Calculated properties

Formula & Symmetry & System & experimental value & Theory & Remark & Volume [Å³ per atom] \\
\hline
Hf2Ti2In & Pmmm & +2% biaxial strain in the (001) plane & - & GGA-PBEsol & - & 20 \\
Pt5SSe4Te5 & P3m1 & +1% biaxial strain in the (0001) plane & - & rev-vdW-DF2 & - & 22 \\
orthorhombic Ag$_2$CoGeSe$_4$ & Pmn2$_1$, No. 31 & - & - & GGA-PBEsol & not the ground state & 23 \\
Ta3W3Mo2 & Immm & +1.2% uniaxial strain along [001] & - & r²SCAN & - & 17 \\
orthorhombic In$_2$Sb$_4$SnZn & Amm2, No. 38 & - & - & r²SCAN & - & 33 \\
rhombohedral ordered AlP$_{0.5}$As$_{0.5}$ & R-3m, No. 166 & - & - & SCAN+rVV10 & - & 22 \\
La2Hf2O7 & C2/m & - & - & GGA-PBEsol & - & 18 \\
tetragonal O$_3$SnTi & I4/m, No. 87 & - & - & MACE-MPA-0 (machine-learned potential) & - & 15 \\
hexagonal HgO & P6$_3$mc, No. 186 & - & HgO (Imm2): volume 16.13 Å³/atom (diffraction) & LDA & doubtful & 16 \\
rhombohedral O$_{12}$PbSnSr$_8$ & R-3, No. 148 & -1% uniaxial strain along [11-20] & - & r²SCAN & - & 16 \\
monoclinic SSb$_2$SeTe & C2/m, No. 12 & -2% biaxial strain in the (100) plane & - & rev-vdW-DF2 & - & 28 \\
monoclinic ordered Mg$_{0.4}$Zn$_{0.6}$Se$_{0.6}$Te$_{0.4}$ & Cm, No. 8 & - & - & r²SCAN & - & 27 \\